compound	symmetry	system	method	remark	computed smallest valence-to-conduction band gap at the same k-point [eV]	experiment
rock-salt NaCl	Fm-3m	-	r2SCAN meta-GGA	-	6.069	band gap 9.0 eV
BeTe	F-43m	+1.6% biaxial strain in the (001) plane	GW (G0W0@PBE)	-	4.532	unstrained BeTe (F-43m): smallest direct gap 4.2 eV
TiGe	P63mc	on the lattice of SnGe	HSE06 hybrid DFT	-	1.150	-
tetragonal PbTiO3	P4mm	-	GGA-PBE	doubtful: it relaxed to a cell whose proportions differ from the given one's by over 8%	2.889	-
tetragonal ordered Cd₀.₅Zn₀.₅S	P-4m2, no. 115	(001) in-plane biaxial strain of +2.4%, no out-of-plane cell relaxation	PBE+D3(BJ)	-	1.474	-
CdCl2-type CdBr2	R-3m	-	r²SCAN+D3(BJ)	-	3.585	band gap 4.5 eV
trigonal cadmium metaarsenate	P-31m, no. 162	1.5 GPa	GLLB-SC	-	4.428	-
trigonal ordered In₀.₅Al₀.₅P	P3m1, no. 156	-	GW (G0W0@PBEsol)	-	2.315	In0.5Al0.5P (alloy, F-43m): smallest direct gap 2.69 eV (film, 5 K)
rock-salt BaS	Fm-3m	at 1.5 GPa	GW (G0W0@PBE)	-	3.435	BaS (NaCl structure, Fm-3m) at ambient pressure: smallest direct gap 3.94 eV (2 K, at X)
tetragonal ordered Ga₀.₅Al₀.₅N	P-4m2, no. 115	-	HSE06@PBE	-	4.082	-
trigonal CaBe₂Sb₂	P-3m1, no. 164	-	HSE06@PBE	-	1.789	-
O3-NaScO₂	-	-1% (0001) biaxial strain	GGA-PBEsol	-	4.696	-
cubic dirubidium sulfide	Fm-3m, no. 225	at the lattice parameters of Rb₂Se	PBEsol0	-	3.583	-
Al2BAs3	I-4m2	-1.5% biaxial strain in the (110) plane, other dimensions held	PBEsol+D3(BJ)	-	0.880	-
LiF	Fm-3m	-	GW (G0W0@LDA)	-	13.99	band gap 13.6 eV (direct, at zone centre)
ZnMg2N2	P-3m1	-	revPBE+SOC	-	0.930	-
lithium niobite (LiNbO₂)	-	+0.75% (0001) biaxial strain	DFT-LDA	-	1.628	-
zinc-blende GaAs	F-43m	at 6 GPa	PBE+D3	-	0.803	GaAs (sphalerite, F-43m) at ambient pressure: band gap 1.43 eV (at Γ)
tetragonal InAl₂P₂As	I-4m2, no. 119	-3% (001) biaxial strain	HSE06@PBE	-	2.576	-
rock-salt strontium monotelluride	-	-	GGA-PBEsol	-	2.288	smallest direct gap 3.6 eV (optical spectroscopy)
alpha-elemental boron	R-3m, no. 166	-1.6% (10-10) biaxial strain	r2SCAN meta-GGA	-	1.857	B (amorphous): smallest direct gap 1.38 eV (film, from spectral dependence of imaginary permittivity, optical constants)
trigonal In₂AlN₃	P3m1, no. 156	-	DFT-LDA	-	0.441	-
3C-carborundum	-	+3% (110) biaxial strain	HSE06@PBE	-	5.272	unstrained SiC (3C, F-43m): smallest direct gap 6.0 eV (298 K)
gallium monophosphide	-	+0.8% (001) biaxial strain	GW (G0W0@PBE)	-	2.652	unstrained GaP (F-43m): smallest direct gap 2.78 eV (E0 end point of the alloy series)